Computed values

Q: What does BLYP give for a cadmium-for-sodium substitution (Cd(Na)) (site 2 of 2) in rhombohedral Na2TaBiO6 [R3] (1 in 8)?
A: The calculated maximum gap around the Fermi energy is 2.043 eV and the calculated electronic gap between occupied and empty levels is 0.000 eV.

Task: estimate the PET-OMat-S (machine-learned potential) result for tetragonal V4WRu [P4/mmm].
Answer: C44 67.03 GPa, VRH Poisson's ratio 0.332, isotropic aggregate V_P 5.794 km/s, isotropic aggregate V_S 2.903 km/s and elastic Debye temperature θ_D 403.8 K

Q: What does DFT (PBEsol) give for tetragonal MnPd4Cu4 [I4/mmm] (remark: without LO-TO splitting)?
A: The highest-frequency Γ mode without LO–TO splitting is 256 cm⁻¹.

Task: estimate the HSE06 hybrid DFT result for a neutral vacancy on the antimony sublattice (V(Sb)) in rhombohedral SrCa8Sb6 [R-3] (30-atom cell).
Answer: average outward breathing displacement of the defect's nearest neighbours -0.012 angstrom and largest host-atom relaxation distance 0.284 angstrom

Q: What does HSE06 hybrid DFT give for the (010) face of orthorhombic WAlO4 [Cmmm] (13.3 Å film)?
A: The calculated energy gap is 0.00 eV.

Task: estimate the DFT (PBEsol) result for neutral antisite tin on the antimony sublattice (Sn(Sb)) in monoclinic Ag2SnSbTe4 [P2/m] (32-atom cell, from the pure elements).
Answer: E_form -0.37 eV

Q: What does HSE06 hybrid DFT give for tetragonal Cd4MnSe4Te [I-4]?
A: The length of lattice vector a is 9.773 angstrom and the c-axis length is 6.180 angstrom.

Q: What does r2SCAN meta-GGA give for a neutral vacancy on the iridium sublattice (V(Ir)) in rhombohedral MgSc4Ir2Cu [R-3m] (32-atom cell, from the pure elements)?
A: The E_form is 3.46 eV.

Task: estimate the DFT (PBEsol) result for the (010) face of monoclinic BiTeS [C2/m] (8.5 Å film).
Answer: avg. NN distance r_NN 2.699 angstrom, z_max − z_min of the slab's atomic positions 7.018 angstrom and shortest interatomic distance 2.577 angstrom

Task: estimate the HSE06 hybrid DFT result for an aluminum-for-gallium substitution (Al(Ga)) in chalcopyrite silver selenogallate [I-42d] (1 in 8).
Answer: calculated maximum gap around the Fermi energy 1.518 eV and calculated electronic gap between occupied and empty levels 1.518 eV
As measured, undoped AgGaSe2 (I-42d) has a band gap of 1.8 eV (powder, optical band gap).

Task: estimate the r2SCAN meta-GGA result for an aluminum-for-zinc substitution (Al(Zn)) (3-fold site) in monoclinic Y2Zn5Si [P21/m] (1 in 20).
Answer: length of lattice vector a 4.235 angstrom, b lattice parameter 8.720 angstrom, c-axis length 8.117 angstrom, doped-site bond distance d_avg, averaged over the 3 nearest neighbours 2.511 angstrom and atomic volume change ΔΩ/Ω_0 0.215 %

Q: What does r2SCAN meta-GGA give for the (11-20) surface of Ga2AlB2As5 [R3m] (3.7 Å film)?
A: The avg. NN distance r_NN is 2.178 angstrom, the z_max − z_min of the slab's atomic positions is 2.781 angstrom and the shortest interatomic distance is 1.957 angstrom.